First-principles data

| crystal | symmetry | system | expt. | functional | remark | maximum zone-center phonon frequency (no LO-TO splitting) [cm^-1] |
|---|---|---|---|---|---|---|
| V-Al compound V₃Al | P4/mmm | - | - | MACE-MPA-0 (machine-learned potential) | without LO-TO splitting | 285 |
| HgGaAlS₃Se | P1 | - | - | PBEsol | without LO-TO splitting | 435 |
| Zr₄MgSiC₂ | P6̄m2 | - | - | PBEsol | without LO-TO splitting | 571 |
| Sn₂Si₃Ge₃ | Pm | uniaxially strained by -1% along [001] | - | SevenNet-0 (machine-learned potential) | without LO-TO splitting | 342 |
| antiperovskite Mn4N | Pm-3m | at 3 GPa | - | r2SCAN | without LO-TO splitting | 575 |
| SrAl2PtPb | I4mm | - | - | HSE06 | without LO-TO splitting | 294 |
| titanium bismuth sulfide TiBiS₂ | P6̄m2 | [112̄0], [0001] shear strain component = +5.4% | - | PBEsol | without LO-TO splitting | 410 |
| V2In | I4/mmm | - | - | N12 | without LO-TO splitting | 290 |
| Cu2SiSTeSe | P21 | - | - | PET-MAD-S 1.6 (machine-learned potential) | without LO-TO splitting | 417 |
| Cu₃AsTe₄ | I4̄2m | uniaxially strained by -1% along [100] | - | PBEsol | without LO-TO splitting | 197 |
| La-Hf-Rh compound LaHfRh₂ | P4/mmm | - | - | SG4 | without LO-TO splitting | 170 |
| Sr₂Zn₂O₂SeTe | P3m1 | - | - | r2SCAN | without LO-TO splitting | 593 |
| GaAsO4 | C2221 | - | - | PBEsol | without LO-TO splitting | 922 |
| Y₂O₂BrI | P4mm | [110], [001] shear strain component = +6.75% | - | r2SCAN+D3(BJ) | without LO-TO splitting | 532 |
| KLiTl2O2 | Cm | - | - | r2SCAN+D3(BJ)-ATM | without LO-TO splitting | 445 |
| ZrGeSb | P4/nmm | uniaxially strained by -1% along [001] | - | SevenNet-l3i5 (machine-learned potential) | without LO-TO splitting | 175 |
| Ga₃AlN₂P₂ | Cmm2 | - | - | PBEsol | doubtful: differences from other cells or methods may come from unequal k-meshes, smearings or other settings; without LO-TO splitting | 548 |
| LaRhP | I41md | -2.4% uniaxial strain along [110], other dimensions held | - | HSE06 | without LO-TO splitting | 340 |
| scandium nitride | P6̄m2 | - | ScN (Fm-3m): highest zone-centre phonon = 340.7 cm⁻¹ (film, spectroscopic ellipsometry) | LDA | without LO-TO splitting | 346 |
| magnesium nickel sulfide MgNi₃S₄ | P4̄3m | - | - | PBEsol | without LO-TO splitting | 459 |
| Sc-Pt-Pd-Zn compound ScPtPdZn | I4̄m2 | - | - | HSE06 | without LO-TO splitting | 261 |
| Na-Ir compound NaIr₂ | Fd3̄m | - | - | HISS | without LO-TO splitting | 255 |
| barium tantalum oxide Ba₂TaO₄ | I4/mmm | under 2 GPa pressure | - | optB88-vdW | without LO-TO splitting | 563 |
| Ti-Pd-In compound Ti₆PdIn | Pm3̄ | - | - | PBEsol | without LO-TO splitting | 306 |